[vdW-DF2] Ir: V/N = 15.7 Å3/atom [measured: volume = 14.15 Å³/atom (diffraction)]
[MACE-MPA-0 (machine-learned potential)] ordered Hf0.5Zr0.5O2 [P4/mmm, #123]: V/N = 11.2 Å3/atom
[DFT (PBE)] ZrCrCu6 [Pmm2, #25]: V/N = 13.7 Å3/atom
[PET-OMat-S+D3(BJ) (machine-learned potential)] CuPt-ordered Ga0.5Al0.5As [R3m, #160]: V/N = 22.9 Å3/atom
[PET-OMAD-S (machine-learned potential)] GeSi2O6 [C2, #5], (001)-plane biaxial strain: -0.8%: V/N = 12.9 Å3/atom
[vdW-DF-C09] ordered AlP0.5Sb0.5 [P3m1, #156]: V/N = 25.0 Å3/atom
[PET-MAD-S 1.6 (machine-learned potential)] TiWO5 [I4mm, #107]: V/N = 17.2 Å3/atom
[DFT (PBE)] Si3C2Ge [Cmc21]: V/N = 13.4 Å3/atom
[PET-OMAD-S (machine-learned potential)] ordered Ge0.25Si0.75 [P2/m, #10], under uniaxial strain of -0.5% in the [100] direction: V/N = 20.5 Å3/atom
[DFT (PBEsol)] LuPb2AsO6 [P4/mmm, #123], under an applied pressure of 10 GPa: V/N = 12.6 Å3/atom
[TPSS] marcasite FeS2 [Pnnm, #58]: V/N = 13.6 Å3/atom [measured: volume = 13.61 Å³/atom (diffraction)]
[PBE+D3(BJ)] TaSnSe4 [P-3m1, #164]: V/N = 23.3 Å3/atom
[DFT (PBEsol)] TaW7 [C2/m, #12]: V/N = 15.9 Å3/atom
[DFT (PBEsol)] LuLaRu6Si4 [P6/mmm, #191], under an applied pressure of 4.5 GPa: V/N = 15.6 Å3/atom
[DFT (PBEsol)] Ag4PdNiSn2 [Pm, #6], (001)-plane biaxial strain: +1%: V/N = 16.7 Å3/atom
[DFT (PBE)] CuAu-ordered Ga0.5Al0.5N: V/N = 11.4 Å3/atom